DFT results

Q: What does LDA give for Pb3SnSeTe3 (P4/mmm) (+1% uniaxial strain along [110])?
A: The computed band gap is 0.00 eV.

Q: What does PBEsol0 give for La2ScAlO6 (C2/m)?
A: The computed band gap is 6.13 eV.

Q: What does HSE06@PBE give for Ga8Se7S (Cm) (+0.75% shear strain between [100] and [010])?
A: The computed band gap is 1.57 eV.

Task: estimate the GFN1-xTB (tight binding) result for α-Si3N4 (P31c) (-1.5% uniaxial strain along [0001], other dimensions held).
Answer: computed band gap 4.70 eV
As measured, unstrained Si3N4 (P31c) has an optical gap of 5.6 eV (powder, diffuse reflectance edge).

Q: What does LDA give for AlGa3N4 (Cm)?
A: The computed band gap is 2.61 eV.
Experiment gives AlGa3N4 (alloy, P63mc) a band gap of 3.95 eV (film, 106 nm, 300 K, spectroscopic ellipsometry).

Q: What does PBE give for ScTaAl2 (Pmn21)?
A: The computed band gap is 0.00 eV.

Q: What does PBEsol0 give for Cd3SSeTe (P3m1)?
A: The computed band gap is 1.16 eV.

Q: What does PBEsol give for PbSrPt2O6 (P-6m2)?
A: The computed band gap is 0.93 eV.

Task: estimate the PBEsol result for W2MoN3 (R3) (+1.6% biaxial strain in the (0001) plane).
Answer: computed band gap 0.00 eV

Task: estimate the GW (G0W0@LDA) result for rock-salt PbSe (Fm-3m) (-1% biaxial strain in the (001) plane).
Answer: computed band gap 0.36 eV
In the lab, unstrained PbSe (Fm-3m) shows a band gap of 0.27 eV (approximate).

Task: estimate the r²SCAN result for CuFeOS (P3m1) (remark: not the ground state).
Answer: computed band gap 0.00 eV

Q: What does PBEsol give for BaB6 (Pm-3m) (-1.2% biaxial strain in the (110) plane)?
A: The computed band gap is 0.00 eV.